Li2CdSTe (P3m1); r²SCAN; V/N 22 Å³/atom
Ca2In (Cmcm), at 1.5 GPa; LDA; V/N 28 Å³/atom; vs experiment: Ca2In (Pnma) at ambient pressure: volume 32.53 Å³/atom (diffraction)